[HSEsol] orthorhombic NiB [Cmcm, no. 63] (remark: without LO-TO splitting): highest optical phonon frequency at Γ = 802 cm^-1
[r2SCAN+rVV10] trigonal SnWSSe3 [P3m1, no. 156], constrained to the TiWSSe3 lattice (remark: without LO-TO splitting): highest optical phonon frequency at Γ = 383 cm^-1
[LDA] cubic LiCaIrH6 [F-43m, no. 216] (remark: without LO-TO splitting): highest optical phonon frequency at Γ = 2068 cm^-1
[rVV10] monoclinic HfIn2N2 [Pm, no. 6]: ΔHf = -0.39 eV atom⁻¹
[Tersoff (force field)] orthorhombic Ge3Si [Pmma, no. 51], biaxial ε∥ = +3%, (010) plane: lowest optical-branch frequency at the BZ center (negative for an imaginary mode) = 99.10 cm^-1
[r²SCAN] tetragonal BaAl2Se4 [I4/m, no. 87]: effective mass of electrons = 0.51 m0
[MACE-MPA-0 (machine-learned potential)] Nb5Ag [Cmmm], +3% uniaxial strain along [100]: cell volume per atom = 18.2 Å³/atom
[HSE06+D3(BJ)] trigonal ZrPtSe3Te [P3m1, no. 156]: computed bandgap = 0.00 eV
[MEAM (force field)] PdCo8 [I4/mmm], +1% biaxial strain in the (001) plane: lowest optical-branch frequency at the BZ center (negative for an imaginary mode) = 148.3 cm^-1
[HISS] cubic NbIrTiAl [F-43m, no. 216], constrained to the NbIrCuAl lattice: lowest optical-branch frequency at the BZ center (negative for an imaginary mode) = 208.4 cm^-1
[HSE] Sr2SnO4 [Cmce], at 2.5 GPa: computed bandgap = 4.86 eV [expt.: Sr2SnO4 (Cmce) at ambient pressure: optical gap 4.6 eV (roughly, at an unstated temperature, by optical absorption)]
[HSE] orthorhombic LaAgAu3 [Imm2, no. 44] (remark: doubtful: the cell and its end members may not have kept one structure): energy of mixing ΔE_mix (reference states: LaAu4 and LaAg4, both in space group I4/mmm) = -23.43 meV per atom
[r²SCAN] rhombohedral AgCuCl6 [R-3, no. 148]: lowest optical-branch frequency at the BZ center (negative for an imaginary mode) = -28.95 cm^-1
[r²SCAN] Ta3NbAs4S4 [Pm]: lowest optical-branch frequency at the BZ center (negative for an imaginary mode) = 60.61 cm^-1
[HSE] tetragonal Ti3Mo2Rh [P4/mmm, no. 123]: bulk modulus K = 199 GPa
[r²SCAN] trigonal InGa5P3As3 [P3m1, no. 156]: effective mass of electrons = 0.09 m0
[mBEEF] TaZrTi2N4 [Pmm2]: density of states within about 0.2 eV of the Fermi energy = 0.425 states/eV per atom
[rMS-RPBEl] cubic HfAuCuZn [F-43m, no. 216]: cell volume per atom = 15.9 Å³/atom
[HSEsol] rhombohedral RbCrF6 [R-3, no. 148], biaxial ε∥ = -1.2%, (0001) plane (remark: without LO-TO splitting): highest optical phonon frequency at Γ = 699 cm^-1
[PBEsol+SOC] rhombohedral NiPt [R-3m, no. 166]: magnetic moment = 0.46 μB/atom [expt.: NiPt (disordered, Fm-3m): saturation moment per atom 0.25 μB (disordered, vibrating sample magnetometer)]
[HSE] Sc2PBi [P63/mmc], at 0.5 GPa: computed bandgap = 0.00 eV
[optB88-vdW] tetragonal Al3BN2P2 [P-4m2, no. 115], at 4 GPa: computed direct band gap = 0.660 eV
[r²SCAN] RuCo2Ni2 [R-3m] (remark: without LO-TO splitting): highest optical phonon frequency at Γ = 286 cm^-1
[GLLB-SC] triclinic Ga4Se7S [P1, no. 1]: computed bandgap = 1.71 eV